Q: What does DFT-PBEsol give for Ni₆Sn₂GeSi [P-6m2]?
A: The heat of formation is -0.4 eV per atom.

Q: What does DFT-r2SCAN give for Rb₃RaH₅ [P-3m1]?
A: The theoretical density is 3.55 g/cm³, the decomposition energy ΔE_d (compound minus competing phases) is 17 meV per atom and the cohesive energy is 2.04 eV per atom.

Task: estimate the r²SCAN+rVV10 result for RhGeTe [Pbca].
Answer: total magnetic moment per atom 0.0 Bohr magnetons per atom

Task: estimate the DFT-r2SCAN result for Rb₂O₂ [Immm].
Answer: total magnetic moment per atom 0.0 Bohr magnetons per atom

Q: What does DFT-r2SCAN give for RuSi₃₇ [R3]?
A: The G-modulus is 66 GPa and the Young's modulus (Y) is 162 GPa.

Task: estimate the VASP (PBEsol with hybrid band edges) result for Ga-doped Ge with a doping level of 10^19 cm⁻³ and a growth temperature of 1000 °C (remark: in holes, at the solubility limit).
Answer: common logarithm of the doping limit per cubic centimetre 20.74

Task: estimate the an estimate of Ce³⁺'s light (PBEsol ΔSCF and a learned potential's force constants, scaled to measurement) result for Ca2BeF6 [C2/c].
Answer: predicted energy of the 5d–4f luminescence of Ce³⁺ 3.83 eV

Q: What does r²SCAN+rVV10 give for Hf₂GaSb₃ [P-4m2]?
A: The total magnetic moment per atom is 0.0 Bohr magnetons per atom.

Q: What does our DFT code (r²SCAN) give for WSe2, doped with 10^20.6 cm⁻³ Ta, grown at 950 °C with anion share 0.9 (remark: in holes, at the solubility limit)?
A: The common logarithm of the doping limit per cubic centimetre is 20.67.

Q: What does our DFT code (PBE) give for TiC on nitride planes Al·Al·Al·Al·Al·Al·Al·Al·Al·Al·Al·Al·Al·Al on GaN at +0.5% strain (remark: planes in order from the GaN)?
A: The sheet concentration N_s is 17.6 10¹²/cm², the mean height of the potential barrier is 2.00 eV, the smallest out-of-plane buckling of a nitride atomic layer is 0.57 Å, the depth of the 2DEG is 12.4 Å and the sub-band splitting is 0.330 eV.

Task: estimate the DFT-r2SCAN result for Ca₂Pt [P-62m].
Answer: theoretical density 5.93 g/cm³, decomposition energy ΔE_d (compound minus competing phases) 13 meV per atom, cohesive energy 4.08 eV per atom and Fermi-level density of states 0.39 per eV per atom

Q: What does DFT-r2SCAN give for Ni₂AsTe₂ [P6₃mc]?
A: The total magnetic moment per atom is 0.0 Bohr magnetons per atom.

Task: estimate the DFT code (r²SCAN) result for GaP:Zn (35% GaAs, [Zn] = 10^16 cm⁻³, growth temperature 1000 °C, anion share 0.45).
Answer: log10 hole carrier concentration (cm-3) 16.00, acceptor transition level relative to the VBM 0.0358 eV and supersaturation in energy terms -1.72 eV

Q: What does optB86b-vdW give for ZrTeSe [P3m1]?
A: The calculated energy gap is 0.0 eV.

Q: What does r²SCAN+rVV10 give for ZnInAlSe₄ [I-4]?
A: The theoretical density is 4.87 g/cm³, the decomposition energy ΔE_d (compound minus competing phases) is -1 meV per atom and the cohesive energy is 3.55 eV per atom.

Task: estimate the DFT-r2SCAN result for LaRh [P6₃/mmc].
Answer: heat of formation -0.5 eV per atom
Experimentally, LaRh (Cmcm) has a formation enthalpy of -113 kJ/mol (298 K, high temperature calorimetry).